DyCr6Ge6 (P6/mmm): theory against experiment

Lattice constant c. Calculations give 8.316 Å with PBE. In the lab it is 8.277 Å (polycrystal, powder X-ray diffraction).

Lattice constant a. Calculations give 5.106 Å with PBE. In the lab it is 5.164 Å (polycrystal, powder X-ray diffraction).